DFT results

Cu6Ir3Pt in P-6m2, at 4 GPa by DFT (PBEsol) → cell length a 2.637 Å, c 21.10 Å, theoretical density 15.07 g/cm3, nearest-neighbor distance averaged over all atoms 2.550 Å, shortest Cu–neighbor distance in the first coordination shell 2.499 Å, longest Cu bond length in the first coordination shell 2.637 Å
Mn2FeGe in Ama2, -1.5% uniaxial strain along [001] by DFT (PBE) → cell length a 4.173 Å, b-axis lattice constant 8.991 Å, c 5.056 Å, theoretical density 8.346 g/cm3, nearest-neighbor distance averaged over all atoms 2.468 Å, shortest Mn–neighbor distance in the first coordination shell 2.431 Å
AgInPBr in I212121, at 4 GPa by DFT (PBEsol) → cell length a 5.828 Å, b-axis lattice constant 6.253 Å, c 11.06 Å, theoretical density 5.499 g/cm3, nearest-neighbor distance averaged over all atoms 2.476 Å, shortest P–neighbor distance in the first coordination shell 2.373 Å
ordered PbZr₀.₅Ti₀.₅O₃ in P4mm, (001) in-plane biaxial strain of -1% by DFT (PBE) → cell length a 5.604 Å, c 4.608 Å, theoretical density 7.453 g/cm3, nearest-neighbor distance averaged over all atoms 2.033 Å, shortest O–neighbor distance in the first coordination shell 1.740 Å, longest O bond length in the first coordination shell 2.099 Å
Sr2SnRuO6 in I4/m by DFT (PBEsol) → cell length a 5.579 Å, c 8.101 Å, theoretical density 6.467 g/cm3, nearest-neighbor distance averaged over all atoms 2.106 Å
AlGaO₃ in R3c, (0001) in-plane biaxial strain of +1.2% by DFT-LDA → cell length a 4.909 Å, c 12.99 Å, theoretical density 5.318 g/cm3, nearest-neighbor distance averaged over all atoms 1.884 Å, shortest Ga–neighbor distance in the first coordination shell 1.914 Å, longest Ga bond length in the first coordination shell 2.083 Å
ordered GeS₀.₂₅Se₀.₅Te₀.₂₅ in Pm, -1% [100] uniaxial strain by rev-vdW-DF2 → cell length a 4.418 Å, b-axis lattice constant 3.935 Å, c 11.13 Å, theoretical density 5.217 g/cm3, nearest-neighbor distance averaged over all atoms 2.555 Å, shortest S–neighbor distance in the first coordination shell 2.405 Å
SRO in Pnma by DFT (PBEsol) → cell length a 5.515 Å, b-axis lattice constant 7.821 Å, c 5.534 Å, theoretical density 6.586 g/cm3, nearest-neighbor distance averaged over all atoms 2.080 Å, shortest Ru–neighbor distance in the first coordination shell 1.982 Å [experiment: a = 5.532, b = 7.849, c = 5.573 Å (orthorhombic perovskite, Pnma setting, powder XRD, on the paper's own axes), density = 6.484 g/cm³ (orthorhombic)]
Na5MnO4 in Pmn21, spins alternating (001) planes by DFT (PBE) → cell length a 7.835 Å, b-axis lattice constant 6.052 Å, c 5.860 Å, theoretical density 2.796 g/cm3, nearest-neighbor distance averaged over all atoms 2.110 Å
Cu₁₂SbSn₃ in Pmm2, (001) in-plane biaxial strain of -1.5% by DFT (r2SCAN) → cell length a 5.371 Å, b-axis lattice constant 8.391 Å, c 4.982 Å, theoretical density 9.173 g/cm3, nearest-neighbor distance averaged over all atoms 2.601 Å, shortest Cu–neighbor distance in the first coordination shell 2.568 Å
H₃O₉P₃Sc₂ in P6₃/m, (0001) in-plane biaxial strain of +1.5% by DFT (PBE) → cell length a 8.672 Å, c 7.778 Å, theoretical density 2.163 g/cm3, nearest-neighbor distance averaged over all atoms 1.551 Å, shortest Sc–neighbor distance in the first coordination shell 2.027 Å, longest Sc bond length in the first coordination shell 2.225 Å [experiment: unstrained H3O9P3Sc2 (P63/m): a = 8.306, c = 7.697 Å (293 K, diffraction)]
cubic CsSnI3 in Pm-3m by DFT (PBEsol) → cell length a 6.158 Å, theoretical density 4.496 g/cm3, nearest-neighbor distance averaged over all atoms 3.334 Å [experiment: a = 6.219 Å (α, cubic perovskite, high-temperature phase, stable above 426 K)]